formula & symmetry & functional & remark & result & experimental value \\
\hline
NpPbNaCl6 & P-31c, trigonal & r2SCAN+rVV10 shifted to the HSE06 gap & - & ordinary-ray index of refraction at a wavelength of 589 nm 1.83; n (E ∥ c, λ = 589 nm) 1.76 & - \\
Cs3AcBi2Se6 & C2/m & r2SCAN+SOC & - & valence-band spin-splitting energy 0.00 meV; coefficient α of the SOC-induced valence-band spin splitting 0.00 eV Å; conduction-band spin splitting 0.00 meV; linear spin-splitting coefficient of the conduction band 0.00 eV Å & - \\
cubic SnMg2 & - & DFT (r2SCAN) & - & C11 88.5 GPa; C12 24.9 GPa; C44 40.0 GPa & C11 82.4 GPa, C12 20.8 GPa (sound velocities), C44 36.6 GPa (300 K) \\
Sr2Au2Zn3 & C2/m & DFT (r2SCAN) & - & C44 36.0 GPa; C55 21.8 GPa; C66 21.5 GPa; C15 -1.5 GPa; C25 0.8 GPa; C35 9.2 GPa & - \\
In2MgGeO6 & R3, rhombohedral & DFT (r2SCAN) & - & Pugh ratio (K/G) 1.90; longitudinal acoustic velocity 6.63 km/s; transverse acoustic velocity 3.69 km/s; mean sound velocity vm 4.11 km/s; ΘD 550 K; minimum phonon thermal conductivity 1.6 W/mK & - \\
Ga4SiO8 & C2/m & r2SCAN shifted to the HSE06 gap & - & optical absorption edge at 1 μm⁻¹ (direct transitions only) 5.33 eV; calculated optical absorption onset relative to Eg 0.73 eV; optical absorption edge at 10 μm⁻¹ (direct transitions only) 5.89 eV; optical absorption coefficient for vertical transitions at a wavelength of 589 nm 0.00 per μm; ideal PCE at 0.5 μm absorber thickness (direct transitions only) 0.0 % & - \\
BiAc2Rb3Se6 & C2/m, monoclinic & hybrid DFT (HSE06) & - & calculated electronic band gap 3.50 eV & - \\
Sn2Fe3Ge & P6/mmm, hexagonal & r2SCAN+SOC & - & spin part of the magnetisation 0.81 T & - \\
RhPrSi2 & Cmcm, orthorhombic & DFT (r2SCAN) & - & plasma energy ħω_p 4.85 eV; Fermi-surface rms average of vF 6.35 ×10⁵ m/s; ρ0 × λ 13.9 ×10⁻¹⁶ Ω m²; lowest plasma frequency ωp 2.94 eV; plasma frequency along the direction where it is highest 5.95 eV; ρλ along the most favorable axis 9.39 ×10⁻¹⁶ Ω m² & - \\
Mn4AuS8 & F-43m & hybrid DFT (HSE06) & - & calculated band gap in one spin channel 1.62 eV & - \\
Y2Ir6B & Fm-3m & DFT (r2SCAN) & - & real part of the relative permittivity at 633 nm 2.9; optical dielectric constant (imaginary part, 633 nm) 16 & - \\
SrSnAs2O8 & P-3, trigonal & hybrid DFT (HSE06) & - & calculated electronic band gap 4.58 eV & - \\
C8H8Cl2CuN4O8 & C2/c, monoclinic & r2SCAN+rVV10 & - & formation energy -0.06 eV per atom & - \\
Ti3Nd3O8Se2 & P2_1/m, monoclinic & hybrid DFT (HSE06) & 4f levels left out & calculated smallest direct band-gap energy Eg,dir 1.71 eV & - \\
CrMnMg14O16 & Pmmm, orthorhombic & r2SCAN+U & - & Pugh ratio (K/G) 1.41; longitudinal acoustic velocity 9.18 km/s; transverse acoustic velocity 5.54 km/s; mean sound velocity vm 6.13 km/s; ΘD 861 K; minimum phonon thermal conductivity 2.5 W/mK & - \\
La6AsP5 & C2/m & r2SCAN+rVV10 & - & N_5d(EF) of La in states/(eV·La atom) 0.009; N_4f(EF) of La in states/(eV·La atom) 0.004; N_4s(EF) of As in states/(eV·As atom) 0.00; N_4p(EF) of As in states/(eV·As atom) 0.021; N_3p(EF) of P in states/(eV·P atom) 0.016 & - \\